DFT results

r²SCAN+rVV10 gives Rh3Te8 in R-3 a shear modulus of elasticity of 50 GPa and a modulus of elasticity of 121 GPa. r²SCAN gives monoclinic Au₁₇Ag₉Gd in Cm, monoclinic a shear modulus of elasticity of 24 GPa and a modulus of elasticity of 68 GPa. r²SCAN+U gives NaNi2Al2Ge2SbO12 in R3 a shear modulus of elasticity of 112 GPa and a modulus of elasticity of 285 GPa. GGA-PBEsol predicts that trigonal Zr₁₂BC₆N₅ in P3̄m1, trigonal has a shear modulus of elasticity of 179 GPa and a modulus of elasticity of 431 GPa. GGA-PBEsol predicts that hexagonal SnFe₃Ge₂ in P6/mmm, hexagonal has a shear modulus of elasticity of 75 GPa and a modulus of elasticity of 195 GPa. r²SCAN+rVV10 gives orthorhombic ordered SrGa₀.₅Al₀.₅ in Amm2, orthorhombic a shear modulus of elasticity of 18 GPa and a modulus of elasticity of 46 GPa. r²SCAN predicts that tetragonal AlNb₈Sb₅ in I422, tetragonal has a shear modulus of elasticity of 71 GPa and a modulus of elasticity of 181 GPa. r²SCAN+rVV10 gives rhombohedral InNaS₂ in R3̄m, rhombohedral a shear modulus of elasticity of 35 GPa and a modulus of elasticity of 86 GPa. GGA-PBEsol gives rhombohedral Sn₂Ta₁₁Ti₉Ge₆C₁₆ in R3̄m, rhombohedral a shear modulus of elasticity of 120 GPa and a modulus of elasticity of 301 GPa. r²SCAN gives hexagonal Ga₂Ta₄C₃ in P6₃/mmc, hexagonal a shear modulus of elasticity of 133 GPa and a modulus of elasticity of 332 GPa. r²SCAN gives V3Mn5Si16 in C2/m a shear modulus of elasticity of 151 GPa and a modulus of elasticity of 361 GPa. r²SCAN gives triclinic Al₆Na₈HSi₆O₂₆Br in P1, triclinic a shear modulus of elasticity of 30 GPa and a modulus of elasticity of 76 GPa. r²SCAN predicts that LiCa2CeSeS3 in Amm2 has a shear modulus of elasticity of 31 GPa and a modulus of elasticity of 76 GPa. r²SCAN predicts that tetragonal Cu₅Pt₂₇ in P4/mmm, tetragonal has a shear modulus of elasticity of 79 GPa and a modulus of elasticity of 214 GPa. r²SCAN predicts that trigonal Al₅Mg₃BiLa₁₂Se₂₇ in P3, trigonal has a shear modulus of elasticity of 25 GPa and a modulus of elasticity of 64 GPa. LDA predicts that orthorhombic RuMo₁₅W₁₆ in Immm, orthorhombic has a shear modulus of elasticity of 140 GPa and a modulus of elasticity of 367 GPa. r²SCAN gives tetragonal ZnCu₇Hf₄Si₈ in P4̄2m, tetragonal a shear modulus of elasticity of 52 GPa and a modulus of elasticity of 141 GPa. r²SCAN gives monoclinic RhRuLaH₂ in C2/c, monoclinic a shear modulus of elasticity of 27 GPa and a modulus of elasticity of 75 GPa. r²SCAN+rVV10 predicts that monoclinic Sc₁₄Cs₄S₂₁ in C2/m, monoclinic has a shear modulus of elasticity of 23 GPa and a modulus of elasticity of 59 GPa. r²SCAN predicts that orthorhombic Mo₆Ti₁₈N₂₃ in Pmmm, orthorhombic has a shear modulus of elasticity of 186 GPa and a modulus of elasticity of 464 GPa. r²SCAN gives Li3Ta8Os3Ir5Sn5Ge3 in Pmm2 a shear modulus of elasticity of 87 GPa and a modulus of elasticity of 227 GPa. r²SCAN+U+rVV10 gives tetragonal ReFeO₅ in P4/n, tetragonal a shear modulus of elasticity of 28 GPa and a modulus of elasticity of 67 GPa. r²SCAN+rVV10 gives zinc blende indium(III) antimonide in F4̄3m, cubic a shear modulus of elasticity of 22 GPa and a modulus of elasticity of 58 GPa. As measured, InSb (F-43m) has a shear modulus of 22.1 GPa (isotropic average of measured elastic constants) and a Young's modulus of 61.9 GPa (zincblende, isotropic polycrystal average). r²SCAN+U gives PbMnO4 in Pbcn a shear modulus of elasticity of 82 GPa and a modulus of elasticity of 212 GPa.